How well do first-principles methods describe C2H18N18 (P-1)?

Volume. Measurements give 8.80 Å³/atom (193 K, diffraction). Calculations give 8.28 Å³/atom with r²SCAN+rVV10.